First-principles data

Within PBEsol, Cs2PoI6 (space group Fm-3m, #225) is found to have a volume per atom of 44.7 Å³/atom. When it is measured, the volume is 45.52 Å³/atom (diffraction). Within rigid-ion Morse (force field), tetragonal calcium titanium oxide (uniaxial strain ∥ [100]: +2.4%) is found to have a volume per atom of 11.4 Å³/atom. As measured, unstrained CaTiO3 (I4/mcm) has a volume of 11.76 Å³/atom (298 K, diffraction). Within r2SCAN, Al3InN4 (space group Pm-3m, #221) is found to have a median energy of optical transitions of 8.835 eV. W2GeSi3 (space group Cm) was studied in PET-OMAD-S (machine-learned potential), where its GH equals 160.7 GPa, its isotropic Young's modulus in the Voigt–Reuss–Hill (VRH) scheme equals 383.2 GPa, its polycrystalline Poisson's ratio ν (Hill average) equals 0.192, its polycrystalline longitudinal elastic wave velocity vl equals 6.323 km s⁻¹, its vt (polycrystal) equals 3.902 km s⁻¹ and its θD^el equals 534.8 K. Within HSE06, B5AlN4P2 (space group R3, #146) (biaxial ε∥ = +1%, (0001) plane) is found to have a theoretical smallest direct gap of 3.513 eV, a hole effective mass mh* harmonically averaged over directions of 0.791 m0, a strain-induced change in total energy of 3.588 meV/atom and an average of the two in-plane principal stresses (tension taken as positive) of 6.563 GPa. Ta4NbW5 (space group P4/mmm, #123) was studied in vdW-DF (remark: doubtful: it includes the strain energy of another functional's geometry), where its formation energy from the elements equals -0.08 eV/atom. Within r²SCAN+D3(BJ), xenon (space group P6_3/mmc, #194) is found to have a volume per atom of 61.2 Å³/atom. Within PET-OMat-S (machine-learned potential), Pb4SnSe2Te3 (space group Imm2, #44) is found to have a lowest zone-centre optic mode frequency (negative when imaginary) of -73.62 cm-1. Within PBEsol, FrCsMnF5 (space group Pmmm, #47) is found to have a bulk elastic modulus of 23 GPa. Within PBEsol, Co5B2 (space group C2/c, #15) is found to have a formation energy from the elements of -0.23 eV/atom. zinc aluminate (space group P-42m, #111) (keeping the CdAl2O4 lattice) was studied in QSGW, where its theoretical VBM–CBM gap equals 6.34 eV. LaPdP (space group P6_3/mmc, #194) was studied in r2SCAN, where its elastic tensor component C33 equals 143.1 GPa, its elastic tensor component C44 equals 42.05 GPa, its polycrystalline Poisson's ratio ν (Hill average) equals 0.311, its polycrystalline longitudinal elastic wave velocity vl equals 4.873 km s⁻¹, its vt (polycrystal) equals 2.555 km s⁻¹ and its θD^el equals 307.8 K. Ti6AlSnC2 (space group Fm-3m) was studied in HSE06, where its theoretical VBM–CBM gap equals 0.00 eV. Within LDA, Pb2GeSiP4 (space group I-4, #82) is found to have a density of states within about 0.2 eV of the Fermi energy of 0.028 states/eV per atom. Au5Zn3 (space group P4/mmm) (+1% biaxial strain in the (001) plane) was studied in HSE03+SOC, where its density of states within about 0.2 eV of the Fermi energy equals 0.198 states/eV per atom. CaLiGa3 (space group I-4m2, #119) was studied in HSE06, where its theoretical VBM–CBM gap equals 0.00 eV. Within PBEsol, NaBaCdSb (space group P4/nmm, #129) is found to have a bulk elastic modulus of 25 GPa. Within OFR2, TiGaF6 (space group R-3, #148) is found to have a net spin moment of 0.12 μ_B/atom. Within rVV10, Nb2Rh (space group Fmmm) is found to have a volume per atom of 17.1 Å³/atom. Within r2SCAN, RuAgCo (space group P3m1) is found to have a density of states within about 0.2 eV of the Fermi energy of 0.749 states/eV per atom, a near-EF spin polarization of -15.61 % and a maximum local spin moment of 2.049 Bohr magnetons. Sr6TeS4Se (space group C2/m, #12) (at p = 1 GPa) was studied in PET-OMat-S (machine-learned potential), where its volume per atom equals 29.4 Å³/atom. MgInAlTe4 (space group I-4, #82) was studied in PBEsol, where its static dielectric constant κ equals 11.2. Within PBEsol, VCr5RhNi (space group P1, #1) (keeping the Ta5VRhNi lattice) (remark: doubtful) is found to have a net spin moment of 0.31 μ_B/atom. Within EAM (force field), PtAg (space group R-3m) (+1% biaxial strain in the (0001) plane) is found to have a volume per atom of 15.8 Å³/atom.